Calculated properties

Experimentally, BeF2 (P3121) has a formation enthalpy of -1027 kJ/mol, or -3.547 eV/atom (298 K, Kubaschewski thermochemical tables). When quartz-type BeF₂ (P3₁21) is calculated with HSE06, the enthalpy of formation is -3.42 eV/atom.
When orthorhombic Ag₂TeO₄ (Cmmm) is calculated with r²SCAN, the enthalpy of formation is -0.59 eV/atom.